When anti-Ruddlesden–Popper Ba4As2O (I4/mmm) is calculated with PET-OMat-S+D3(BJ) (machine-learned potential), the shear modulus (Hill average) is 23.78 GPa, the Young's modulus (Hill average) is 59.89 GPa, the elastic constant C11 is 88.28 GPa, the elastic constant C12 is 18.72 GPa, the elastic constant C13 is 21.50 GPa and the elastic constant C33 is 73.96 GPa.

When NiCu2Al2 (R3m, rhombohedral) is calculated with EAM (force field) (remark: doubtful: it relaxed to a cell whose proportions differ from the given one's by over 8%), the shear modulus (Hill average) is 24.75 GPa, the Young's modulus (Hill average) is 67.23 GPa, the elastic constant C11 is 117.7 GPa, the elastic constant C12 is 59.27 GPa, the elastic constant C13 is 53.35 GPa and the elastic constant C33 is 145.4 GPa.

When NbMoRu3Co3 (Pm, monoclinic) is calculated with SevenNet-l3i5 (machine-learned potential), the shear modulus (Hill average) is 41.77 GPa and the Young's modulus (Hill average) is 118.5 GPa.

When wurtzite CuCl (P63mc) is calculated with PBEsol, the shear modulus (Hill average) is 11.11 GPa, the Young's modulus (Hill average) is 31.44 GPa, the elastic constant C44 is 10.25 GPa, the transverse speed of sound in a polycrystal is 1.584 km/s and the elastic Debye temperature is 202.1 K. When CuCl (F-43m) is measured, the shear modulus is 8.9 GPa and the Young's modulus is 24.8 GPa. When CuCl (sphalerite, F-43m) is measured, the Debye temperature is 240 K (300 K). When CuCl (zincblende, F-43m) is measured, the transverse speed of sound is 1.456 km/s (Hill average from single-crystal stiffnesses, ultrasonic pulse).

We ran PBEsol on Ca2TiMnO6 (Fm-3m, cubic) (remark: not the ground state) and found that its shear modulus (Hill average) is 111.6 GPa, its Young's modulus (Hill average) is 281.4 GPa, its elastic constant C11 is 369.2 GPa, its elastic constant C12 is 108.9 GPa, its elastic constant C44 is 100.7 GPa and its largest spin moment on one atom is 2.565 μB.

We ran PET-OMat-S (machine-learned potential) on CdMnSe2 (Pm, monoclinic) and found that its shear modulus (Hill average) is 12.76 GPa, its Young's modulus (Hill average) is 35.01 GPa, its highest zone-centre vibration of the computed cell is 203.3 cm⁻¹, its Poisson's ratio (Hill average) is 0.372, its longitudinal speed of sound in a polycrystal is 3.588 km/s and its transverse speed of sound in a polycrystal is 1.619 km/s.

We ran PBE on Li2PbTeO6 (R3, rhombohedral) and found that its shear modulus (Hill average) is 64.03 GPa, its Young's modulus (Hill average) is 158.6 GPa, its elastic constant C11 is 181.8 GPa, its elastic constant C12 is 52.91 GPa and its elastic constant C13 is 64.06 GPa.

When Y2Sc2AlN5 (R3m, rhombohedral) is calculated with MACE-MPA-0 (machine-learned potential), the shear modulus (Hill average) is 118.5 GPa, the Young's modulus (Hill average) is 292.8 GPa, the elastic constant C11 is 348.5 GPa, the elastic constant C12 is 118.6 GPa, the elastic constant C13 is 85.33 GPa and the elastic constant C33 is 388.4 GPa.

When 3C-SiC (F-43m) is calculated with PBE, the shear modulus (Hill average) is 191.7 GPa, the Young's modulus (Hill average) is 442.6 GPa, the elastic constant C11 is 389.7 GPa, the elastic constant C12 is 125.2 GPa and the elastic constant C44 is 245.9 GPa. In the lab, SiC (F-43m) shows a shear modulus of 168.3 GPa (β, cubic), a Young's modulus of 440 GPa (3C), a C11 of 390 GPa (cubic), a C12 of 142 GPa (cubic) and a C44 of 256 GPa (zinc blende (3C, beta), quoted earlier experiment).

When InGa2As3 (P63mc) is calculated with GFN1-xTB (tight binding), the shear modulus (Hill average) is 24.71 GPa, the Young's modulus (Hill average) is 65.11 GPa, the elastic constant C11 is 93.37 GPa, the elastic constant C12 is 43.06 GPa, the elastic constant C13 is 35.01 GPa and the elastic constant C33 is 125.2 GPa.

When BaCoOSe (Cmcm, orthorhombic) is calculated with SevenNet-l3i5 (machine-learned potential), the shear modulus (Hill average) is 20.17 GPa and the Young's modulus (Hill average) is 51.77 GPa.

We ran PBE on aluminium antimonide and found that its shear modulus (Hill average) is 28.76 GPa, its Young's modulus (Hill average) is 72.27 GPa, its elastic constant C11 is 76.50 GPa, its elastic constant C12 is 35.93 GPa and its elastic constant C44 is 36.34 GPa. Experiment gives it a shear modulus of 31.9 GPa, a Young's modulus of 79.4 GPa (zincblende, isotropic polycrystal average), a C11 of 89.4 GPa (300 K), a C12 of 44.27 GPa (single crystal, 300 K) and a C44 of 41.5 GPa (single crystal, 298 K, adiabatic).

When HgZnSTe (R3m) is calculated with MACE-MPA-0 (machine-learned potential), the shear modulus (Hill average) is 12.05 GPa, the Young's modulus (Hill average) is 32.63 GPa, the elastic constant C11 is 50.33 GPa, the elastic constant C12 is 26.45 GPa, the elastic constant C13 is 27.41 GPa and the elastic constant C33 is 81.35 GPa.

When BiRuTi2O6 (R3) is calculated with SevenNet-0 (machine-learned potential), the shear modulus (Hill average) is 31.59 GPa, the Young's modulus (Hill average) is 87.54 GPa, the elastic constant C11 is 167.8 GPa, the elastic constant C12 is 109.8 GPa, the elastic constant C13 is 105.0 GPa and the elastic constant C33 is 170.3 GPa.

When cinnabar cadmium(II) telluride (P3121, trigonal) (in the HgTe lattice) is calculated with PET-MAD-S 1.6 (machine-learned potential) (remark: doubtful), the shear modulus (Hill average) is 15.08 GPa, the Young's modulus (Hill average) is 39.38 GPa, the elastic constant C11 is 50.74 GPa, the elastic constant C12 is 19.46 GPa, the elastic constant C13 is 27.43 GPa and the elastic constant C33 is 55.83 GPa. Measurements on unstrained CdTe (F-43m) find a shear modulus of 14.2 GPa and a Young's modulus of 38.4 GPa.

We ran PET-OMAD-S (machine-learned potential) on WPt3Si4 (Pm, monoclinic) and found that its shear modulus (Hill average) is 68.95 GPa, its Young's modulus (Hill average) is 184.7 GPa, its Poisson's ratio (Hill average) is 0.339, its longitudinal speed of sound in a polycrystal is 4.792 km/s, its transverse speed of sound in a polycrystal is 2.364 km/s and its elastic Debye temperature is 321.6 K.

We ran MACE-MPA-0 (machine-learned potential) on Pd3Ni3Cd2N2 (P4mm) (remark: doubtful: it relaxed to a cell whose proportions differ from the given one's by over 8%) and found that its shear modulus (Hill average) is 34.08 GPa, its Young's modulus (Hill average) is 94.85 GPa, its elastic constant C11 is 191.5 GPa, its elastic constant C12 is 114.8 GPa, its elastic constant C13 is 131.4 GPa and its elastic constant C33 is 174.6 GPa.

We ran PET-MAD-S 1.6 (machine-learned potential) on dititanium nitride (R-3m, rhombohedral) and found that its shear modulus (Hill average) is 65.41 GPa, its Young's modulus (Hill average) is 173.6 GPa, its elastic constant C11 is 330.4 GPa, its elastic constant C12 is 93.08 GPa, its elastic constant C13 is 80.35 GPa and its elastic constant C33 is 334.6 GPa.

We ran PET-MAD-S 1.6 (machine-learned potential) on Zr2Mo2C3Si (P63mc, hexagonal) and found that its shear modulus (Hill average) is 113.8 GPa, its Young's modulus (Hill average) is 286.6 GPa, its elastic constant C11 is 337.2 GPa, its elastic constant C12 is 148.9 GPa, its elastic constant C13 is 137.2 GPa and its elastic constant C33 is 275.5 GPa.

When ZrWNbC3 (P3m1) is calculated with PET-OMAD-S (machine-learned potential), the shear modulus (Hill average) is 156.6 GPa, the Young's modulus (Hill average) is 396.4 GPa, the elastic constant C11 is 473.8 GPa, the elastic constant C12 is 167.4 GPa, the elastic constant C13 is 204.8 GPa and the elastic constant C33 is 439.0 GPa.

We ran PET-OMat-S+D3(BJ) (machine-learned potential) on In4GaP3Sb2 (Cm, monoclinic) and found that its shear modulus (Hill average) is 26.29 GPa and its Young's modulus (Hill average) is 67.77 GPa.

When InCuGa2O4 (P-6m2, hexagonal) is calculated with PBE, the shear modulus (Hill average) is 63.47 GPa, the Young's modulus (Hill average) is 164.8 GPa, the elastic constant C11 is 227.0 GPa, the elastic constant C12 is 80.19 GPa, the elastic constant C13 is 63.40 GPa and the elastic constant C33 is 376.4 GPa.

When CuAu-ordered InGaSb2 is calculated with PBEsol (remark: doubtful), the shear modulus (Hill average) is 23.06 GPa, the Young's modulus (Hill average) is 59.62 GPa, the elastic constant C11 is 79.26 GPa, the elastic constant C12 is 27.75 GPa, the elastic constant C13 is 36.57 GPa and the elastic constant C33 is 71.67 GPa.

We ran PET-MAD-S 1.6 (machine-learned potential) on TiWAlC (P-6m2, hexagonal) (P-6m2 ordered phase, 0% dissimilar pairs) and found that its shear modulus (Hill average) is 112.4 GPa, its Young's modulus (Hill average) is 272.8 GPa, its highest zone-centre vibration of the computed cell is 633.6 cm⁻¹, its energy relative to the P-3m1 order is 6.007 meV/atom, its Poisson's ratio (Hill average) is 0.213 and its longitudinal speed of sound in a polycrystal is 6.105 km/s.